{"compound": "Cu₆GeWSe₈", "space_group": "F4̄3m, cubic", "method": "PBEsol", "heat of formation [eV/atom]": -0.3}
{"compound": "CoSi₂ (cobalt disilicide)", "space_group": "C2/m, monoclinic", "method": "PET-OMat-S (machine-learned potential)", "heat of formation [eV/atom]": -0.4, "measured": "CoSi2 (Fm-3m): formation enthalpy = -24.6 kcal/mol (298 K)"}
{"compound": "InZrSc₂", "space_group": "P4/mmm, tetragonal", "method": "r2SCAN", "heat of formation [eV/atom]": -0.3}
{"compound": "ordered Mo₃Sn₀.₅Si₀.₅", "space_group": "P4/mmm, tetragonal", "method": "PBEsol", "heat of formation [eV/atom]": 0.1}
{"compound": "BaSBr", "space_group": "C2/m, monoclinic", "method": "PET-MAD-S 1.6 (machine-learned potential)", "heat of formation [eV/atom]": -2.1}
{"compound": "Cu₃YB₂", "space_group": "P6/mmm, hexagonal", "method": "RPA@r2SCAN", "heat of formation [eV/atom]": 0.0}
{"compound": "In₂AgAu₂Co", "space_group": "R3m, rhombohedral", "method": "PET-OMat-S (machine-learned potential)", "heat of formation [eV/atom]": 0.1}
{"compound": "AuVZr₂", "space_group": "P4/mmm, tetragonal", "method": "MACE-MPA-0 (machine-learned potential)", "heat of formation [eV/atom]": -0.2}
{"compound": "Sr2P2O5", "space_group": "Immm", "method": "MACE-MPA-0 (machine-learned potential)", "remark": "doubtful: it relaxed to a cell whose proportions differ from the given one's by over 8%", "heat of formation [eV/atom]": -2.1}
{"compound": "Cd5Hg3S8", "space_group": "P3m1", "system": "P3m1 order with 25% unlike pairs", "method": "PBEsol", "heat of formation [eV/atom]": -0.5}
{"compound": "Ag4PtCu3", "space_group": "C2/m", "method": "vdW-DF-cx", "remark": "doubtful: it includes the strain energy of another functional's geometry", "heat of formation [eV/atom]": 0.1}
{"compound": "NbTaInC", "space_group": "P-3m1", "method": "LDA", "remark": "doubtful: it includes the strain energy of another functional's geometry", "heat of formation [eV/atom]": -0.5}
{"compound": "Al₂YLaO₆", "space_group": "P4/mmm, tetragonal", "method": "MACE-MPA-0 (machine-learned potential)", "heat of formation [eV/atom]": -3.4}
{"compound": "HgCsAs₃O₆", "space_group": "R3, rhombohedral", "method": "PBEsol", "heat of formation [eV/atom]": -1.2}
{"compound": "VTlAgF₆", "space_group": "F4̄3m, cubic", "method": "SCAN", "remark": "doubtful: it includes the strain energy of another functional's geometry", "heat of formation [eV/atom]": -2.4}
{"compound": "NiMo₂W₂", "space_group": "P1, triclinic", "method": "PBEsol", "remark": "doubtful: it relaxed to a cell whose proportions differ from the given one's by over 8%", "heat of formation [eV/atom]": 0.2}
{"compound": "AlPt₆Mg₅", "space_group": "Immm, orthorhombic", "method": "AM05", "remark": "doubtful: it includes the strain energy of another functional's geometry", "heat of formation [eV/atom]": -0.8}
{"compound": "Li2CdSnS4", "space_group": "I-42m", "method": "HSE06", "heat of formation [eV/atom]": -1.0}
{"compound": "CuRuW", "space_group": "I4mm, tetragonal", "method": "PBEsol", "heat of formation [eV/atom]": 0.2}
{"compound": "Au4Sn2BiSb", "space_group": "Cccm", "method": "PBEsol", "heat of formation [eV/atom]": -0.1}
{"compound": "C₁₀H₁₀Cl₂CdN₆O₂", "space_group": "P1̄, triclinic", "method": "rVV10", "heat of formation [eV/atom]": -0.3}
{"compound": "NiFeBaP₂O₈", "space_group": "R3, rhombohedral", "method": "OFR2", "remark": "doubtful: it includes the strain energy of another functional's geometry", "heat of formation [eV/atom]": -2.1}
{"compound": "Sn₃Ta₂Se₁₀", "space_group": "P3̄m1, trigonal", "method": "vdW-DF3-opt1", "remark": "doubtful: it includes the strain energy of another functional's geometry", "heat of formation [eV/atom]": -0.5}
{"compound": "Li3UO4", "space_group": "I4/mmm", "method": "SevenNet-0 (machine-learned potential)", "heat of formation [eV/atom]": -2.6}
{"compound": "Al₆Rh₂CuCo₂Ru", "space_group": "Pmm2, orthorhombic", "method": "PET-OMat-S (machine-learned potential)", "heat of formation [eV/atom]": -0.7}
{"compound": "Au₅Hf", "space_group": "Cmmm, orthorhombic", "method": "HSE06", "remark": "doubtful: it includes the strain energy of another functional's geometry", "heat of formation [eV/atom]": -0.2}
{"compound": "BiTe (bismuth monotelluride)", "space_group": "F4̄3m, cubic", "method": "RPA@r2SCAN", "heat of formation [eV/atom]": 0.4, "measured": "BiTe (P-3m1): formation enthalpy = -34 kJ/mol (298 K, EMF of concentration cells)"}
{"compound": "MgTa₄C₂As", "space_group": "P6̄m2, hexagonal", "method": "PBEsol", "heat of formation [eV/atom]": -0.5}
{"compound": "PdLi6", "space_group": "R-3m", "method": "MS-PBEl", "remark": "doubtful: it includes the strain energy of another functional's geometry", "heat of formation [eV/atom]": -0.1}
{"compound": "Ni2AgSn", "space_group": "Amm2", "method": "SOGGA", "remark": "doubtful: it includes the strain energy of another functional's geometry", "heat of formation [eV/atom]": -0.1}
{"compound": "RuVHf₄N₄", "space_group": "Cm, monoclinic", "method": "PBEsol", "heat of formation [eV/atom]": -1.4}
{"compound": "Zn₃RhHf₂", "space_group": "P4mm, tetragonal", "method": "PET-MAD-S 1.6 (machine-learned potential)", "heat of formation [eV/atom]": -0.4}